{"formula": "TiVMo2N4 (titanium vanadium molybdenum nitride)", "sg": "P-6m2, #187", "case": "(11-20) face, 4.2 Å slab", "xc": "PBEsol+DMFT", "calculated band gap [eV]": 0.0}
{"formula": "ScTi3", "sg": "Pmmn", "case": "(001) surface, 10.4 Å film", "xc": "HISS", "calculated band gap [eV]": 0.0}
{"formula": "Ni2Zn2Ge (nickel zinc germanide)", "sg": "P-3m1, #164", "xc": "PBEsol+DMFT", "calculated band gap [eV]": 0.0}
{"formula": "Sc2ZnAl2", "sg": "P4/mbm", "case": "(100) surface, 9.8 Å film", "xc": "DFT (LDA)", "calculated band gap [eV]": 0.0}
{"formula": "intermetallic Co3PdNi6", "sg": "P21/m, #11", "xc": "AM05", "calculated band gap [eV]": 0.0}
{"formula": "ordered CdSe0.5Te0.5", "sg": "Pmc21, #26", "xc": "BLYP", "calculated band gap [eV]": 0.5}
{"formula": "intermetallic PtIn2", "case": "thin film exposing the (101) face, thickness ~11 Å, Al replacing the outermost In atoms", "xc": "DFT-HSE06", "calculated band gap [eV]": 0.0}
{"formula": "YSc2N3 (yttrium scandium nitride)", "sg": "Pmmn, #59", "case": "(100) face, 6.5 Å slab", "xc": "DFT-HSE06", "calculated band gap [eV]": 2.0}
{"formula": "CaMgCu", "sg": "Pbcm", "case": "(100) surface, 11.4 Å film", "xc": "DFT-PBEsol", "calculated band gap [eV]": 0.0}
{"formula": "AlHfNbO6 (aluminum hafnium niobium oxide)", "sg": "P42nm, #102", "case": "(100) face, 7.0 Å slab", "xc": "GW (G₀W₀@r2SCAN)", "calculated band gap [eV]": 5.2}
{"formula": "IrSb2 (iridium antimonide)", "sg": "P21/c, #14", "xc": "N12-SX", "calculated band gap [eV]": 0.8, "lab value": "band gap 0.98 eV (polycrystal, from high-temperature transport measurements)"}
{"formula": "K2BeGeCl6", "sg": "R3", "xc": "evGW@r2SCAN", "calculated band gap [eV]": 7.2}
{"formula": "Sn4PtS9Se", "sg": "Cm", "case": "sheet, 1 layer", "xc": "rVV10", "calculated band gap [eV]": 1.4}
{"formula": "(110) intermetallic In3Ga2Sn2 surface", "sg": "C2/m, #12", "case": "9.1 Å slab", "xc": "vdW-DF-C09", "calculated band gap [eV]": 0.0}
{"formula": "Nb3Ag2", "sg": "I4/mmm", "case": "(110) surface, 4.7 Å film", "xc": "HISS", "calculated band gap [eV]": 0.0}
{"formula": "zinc telluride (ZnTe)", "sg": "P6422, #181", "case": "(11-20) face, 7.1 Å slab", "xc": "DFT-HSE06", "calculated band gap [eV]": 1.3, "lab value": "bulk ZnTe (F-43m): band gap 2.26 eV"}